First-principles data

YPdAu4 in R3m, no. 160; SCAN; density of states within about 0.2 eV of the Fermi level 0.468 states/eV per atom
alpha-quartz germanium oxide in P3121, no. 152, uniaxially strained by -2% along [0001]; MGGAC; electron effective mass 0.42 electron masses
TiSn2O6 in P-31m, no. 162; PBEsol; shear modulus (Hill average) 106.4 GPa; Young's modulus (Hill average) 271.4 GPa; elastic constant C11 360.0 GPa; elastic constant C12 161.9 GPa; elastic constant C13 140.4 GPa
NbTe3 in P21/m, no. 11; HSE06+D3(BJ); calculated band gap 0.00 eV
tetragonal zinc orthotitanate; HSE06; calculated band gap 4.21 eV; vs measured: Zn2TiO4 (cubic inverse spinel, Fd-3m): optical gap 3.44 eV (direct Tauc plot, phase assigned within multiphase powder, diffuse reflectance Tauc plot)
FeP3O7 in C2221, no. 20; AM05 (remark: not the ground state; doubtful); density of states within about 0.4 eV of the Fermi level 0.394 states/eV per atom
TiNi5 in C2/m, no. 12; PET-OMat-S (machine-learned potential); bulk modulus 191 GPa
Au4Ni in I4/mmm; HSE06; density of states within about 0.2 eV of the Fermi level 0.295 states/eV per atom
Ru3NiGa2 in P-3m1, no. 164; BEEF-vdW; density of states within about 0.2 eV of the Fermi level 1.003 states/eV per atom
BaHfAsPO8 in Cm, no. 8, +2.4% biaxial strain parallel to (100); PBEsol (remark: doubtful: two programs disagree under PBEsol); energy relative to the unstrained cell 7.488 meV/atom
Nb2Ir2In in P4/mbm, no. 127; PBEsol; formation energy -0.41 eV per atom
Ti4InSnC2 in P-6m2, no. 187; r2SCAN; formation energy -0.84 eV per atom
lithium trisilicate in Pbcm, no. 57, uniaxially strained by +0.8% along [100]; PBEsol; volume 12.1 Å³ per atom; vs measured: unstrained Li2Si3O7 (Pbcm): volume 11.95 Å³/atom (298 K, diffraction)
AlGaN2 in P3m1; PBEsol (remark: without LO-TO splitting); highest zone-center phonon 700 cm⁻¹
ScIn2S4 in Imma; MACE-MPA-0 (machine-learned potential); lowest optical phonon at the zone centre (negative if imaginary) 37.67 cm⁻¹
CuGa2AlO5 in P3m1, no. 156; BEEF-vdW (remark: doubtful: it relaxed to a cell whose proportions differ from the given one's by over 8%); calculated band gap 0.00 eV
Ga2Al3O8 in C2/m, no. 12, uniaxially strained by -1% along [100]; MACE-MPA-0 (machine-learned potential); volume 10.1 Å³ per atom
Ti3Ru in Fm-3m, no. 225, pressure: 10 GPa; BEEF-vdW; calculated band gap 0.00 eV
EuAgTeF in P4/nmm; r2SCAN (remark: without LO-TO splitting); highest zone-center phonon 257 cm⁻¹
Yb3InC in Pm-3m, -1% uniaxial strain along [111]; SCAN; density of states within about 0.2 eV of the Fermi level 1.438 states/eV per atom
beryllia in P42/mnm, no. 136, uniaxially strained by -2% along [100]; GLLB-SC; calculated smallest direct gap 11.08 eV; vs measured: unstrained BeO (P63mc): band gap 10.5 eV (300 K, average over anisotropy)
Ba3Bi2S7 in I4/mmm, no. 139; r2SCAN; formation energy -1.25 eV per atom
SrAuP in I-4m2, no. 119; r2SCAN; density of states within about 0.2 eV of the Fermi level 0.150 states/eV per atom; shear modulus (Hill average) 34.35 GPa; Young's modulus (Hill average) 88.93 GPa; elastic constant C11 125.0 GPa; elastic constant C12 37.35 GPa; elastic constant C13 44.52 GPa
Ra2SH2 in I4/mmm, no. 139; PET-MAD-S 1.6 (machine-learned potential) (remark: without LO-TO splitting); highest zone-center phonon 807 cm⁻¹